Ga2AlPAs2 (P3m1, trigonal), -0.75% isotropic strain within the (11-20) plane / GGA-PBEsol / volume 21.6 Å³ per atom
HfScTi2Si4 (Pm, monoclinic) / PET-OMAD-S (machine-learned potential) / volume 15.8 Å³ per atom
ScGa3O6 (R3, rhombohedral) / GGA-PBE / formation energy -2.20 eV per atom
orthorhombic MgGeN2 (Pna21), +2% biaxial strain in the (001) plane / GGA-PBEsol / lattice constant a 5.609 Å / lattice constant b 6.752 Å / lattice constant c 5.106 Å / density 4.292 g/cm³ / mean distance to the nearest neighbour 1.930 Å / shortest distance from N to its first shell of neighbours 1.863 Å; vs expt.: MgGeN2 (Pna21): a = 5.502, b = 6.625, c = 5.184 Å (293 K, powder XRD, on the paper's own axes); unstrained MgGeN2 (Pna21): density 4.41 g/cm³ (X-ray density, X-ray powder diffraction)
SnSi4C5 (R3m), at 3 GPa / r²SCAN / volume 11.3 Å³ per atom
Ga2Al2P3As (Amm2, orthorhombic), uniaxial strain ε = -2.4% along [010] / DFT-LDA / energy relative to the unstrained cell 5.062 meV/atom / uniaxial stress, positive in tension -3.341 GPa
antiperovskite Sc3TlC / GGA-PBEsol / volume 18.3 Å³ per atom
NbTi2MoN4 (P4/mmm, tetragonal), pressurized to 2 GPa / GGA-PBEsol / density of states within about 0.2 eV of the Fermi level 0.528 states/eV per atom
B2 RuAl (Pm-3m), -1.5% biaxial strain in the (001) plane / CHGNet 0.3.0 (machine-learned potential) / volume 13.3 Å³ per atom; vs expt.: unstrained RuAl (Pm-3m): volume 13.39 Å³/atom (diffraction)
Ta3NbO10 (Pm), +0.5% uniaxial strain along [001] / GGA-PBE / calculated smallest direct gap 2.542 eV
MgZnO2 (P3m1, trigonal), -3% isotropic strain within the (0001) plane / SevenNet-l3i5 (machine-learned potential) / volume 11.9 Å³ per atom
ScN (P63mc), on the lattice of InN / MACE-MPA-0+D3(BJ) (machine-learned potential) / elastic constant C44 43.23 GPa / Poisson's ratio (Hill average) 0.270 / longitudinal speed of sound in a polycrystal 6.322 km/s / transverse speed of sound in a polycrystal 3.547 km/s / elastic Debye temperature 468.2 K; vs expt.: unstrained ScN (Fm-3m): Debye temperature 721 K
CoNiAu2Sn4 (P2/m, monoclinic), +2% isotropic strain within the (100) plane / PET-OMat-S (machine-learned potential) / energy relative to the unstrained cell 7.276 meV/atom / mean in-plane stress, positive in tension 2.866 GPa
ZnIn2S4, freestanding sheet / TPSS (remark: doubtful) / work function 6.43 eV
RuNi2Al (Fm-3m, cubic), lattice fixed to that of MnNi2Al / r²SCAN / density of states within about 0.2 eV of the Fermi level 0.930 states/eV per atom / mean Fermi velocity 2.902 10⁵ m/s / spin polarisation near the Fermi level -42.50 % / largest spin moment on one atom 1.253 μB
PdNiGeSi (Pm, monoclinic), uniaxial strain ε = +2.4% along [100] / GGA-PBE / density of states within about 0.2 eV of the Fermi level 0.298 states/eV per atom
MoCo2Al (Fm-3m, cubic), uniaxial strain ε = -1.5% along [001] / GGA-PBE / magnetic moment 0.68 μB per atom
Ni (I4/mmm, tetragonal), pressurized to 4 GPa / AM05 / density of states within about 0.2 eV of the Fermi level 1.454 states/eV per atom / mean Fermi velocity 3.094 10⁵ m/s / spin polarisation near the Fermi level -66.27 % / largest spin moment on one atom 0.586 μB; vs expt.: Ni (fcc, Fm-3m) at ambient pressure: ordered moment 0.6 μB (for Ni, 0 K, neutron diffraction)
Li5TaO5 (C2/m, monoclinic) / GGA-PBEsol / density 4.615 g/cm³ / mean distance to the nearest neighbour 1.959 Å / lattice constant a 9.693 Å / lattice constant b 3.998 Å / lattice constant c 5.792 Å / β of the conventional cell 108.6 °
GeSi3O8 (Cmmm, orthorhombic), (001) biaxial strain, ε∥ = +1%, ε⊥ = 0 / DFT-LDA / calculated band gap 3.59 eV
WGeSi (I4mm, tetragonal), (001) biaxial strain, ε∥ = -3%, ε⊥ = 0 / TPSS / density of states within about 0.2 eV of the Fermi level 0.150 states/eV per atom / mean Fermi velocity 5.527 10⁵ m/s
PbRuO3 (Pm-3m, cubic) / revTPSS / magnetic moment 0.36 μB per atom
Zn6P3BrCl2 (P31m) / r2SCAN+D3(BJ) / volume 22.4 Å³ per atom
SrZrO3 (Imma, orthorhombic), applied [010]–[001] shear of +1.2% / HSE06@PBE / calculated smallest direct gap 5.653 eV